[optB88-vdW] WNbS4 (space group #10): near-Fermi-level density of states (DOS, window half-width ≈ 0.4 eV) = 0.473 states/eV per atom
[HSE] Ni4Pt2Mn2Fe (space group #71) (remark: not the ground state; doubtful: it relaxed to a cell whose proportions differ from the given one's by over 8%): near-Fermi-level density of states (DOS, window half-width ≈ 0.4 eV) = 0.270 states/eV per atom, electron spin polarization in an energy window around EF = -19.39 %, maximum atom-resolved spin moment = 4.110 μB
[r²SCAN] MgPd (space group #166): near-Fermi-level density of states (DOS, window half-width ≈ 0.4 eV) = 0.364 states/eV per atom
[HSE12s] Y6Sb3AsSe2 (space group #5): near-Fermi-level density of states (DOS, window half-width ≈ 0.4 eV) = 0.271 states/eV per atom, mixing enthalpy with respect to Immm Y3Sb2Se and Immm Y3As2Se = 10.23 meV/atom
[LDA+U] PtIr3Nd2 (space group #166): near-Fermi-level density of states (DOS, window half-width ≈ 0.4 eV) = 0.667 states/eV per atom, electron spin polarization in an energy window around EF = 6.51 %, maximum atom-resolved spin moment = 3.042 μB
[GGA-PBEsol] CdMg3Au2Pd6 (space group #107): near-Fermi-level density of states (DOS, window half-width ≈ 0.4 eV) = 0.297 states/eV per atom
[r2SCAN+SOC] PtPd2Al (space group I4/mcm): near-Fermi-level density of states (DOS, window half-width ≈ 0.4 eV) = 0.552 states/eV per atom
[r2SCAN-L] spinel V2MgO4 (space group #227), (001) biaxial strain, ε = +2% (remark: not the ground state): near-Fermi-level density of states (DOS, window half-width ≈ 0.4 eV) = 0.481 states/eV per atom, electron spin polarization in an energy window around EF = 97.73 %, maximum atom-resolved spin moment = 1.830 μB [measured: V2MgO4 (Fd-3m): ordered moment 0.47 μB (for V, the component along c, at a low temperature, by neutron diffraction, on a single crystal)]
[GGA-PBEsol] PbSnNb10 (space group #12), uniaxial [100] strain of -0.75%: near-Fermi-level density of states (DOS, window half-width ≈ 0.4 eV) = 0.830 states/eV per atom, energy relative to the unstrained structure = 0.391 meV/atom, uniaxial stress (+ tensile, − compressive) = -1.085 GPa
[HSE] L12 Ir3V: near-Fermi-level density of states (DOS, window half-width ≈ 0.4 eV) = 0.360 states/eV per atom
[MGGAC] Cu3Au3Ti2ZrHf3 (space group #35): near-Fermi-level density of states (DOS, window half-width ≈ 0.4 eV) = 0.499 states/eV per atom
[GGA-PBEsol] RhCuZr4 (space group #123): near-Fermi-level density of states (DOS, window half-width ≈ 0.4 eV) = 0.801 states/eV per atom, maximum zone-centre phonon frequency ω_max of the modelled cell = 227.5 cm-1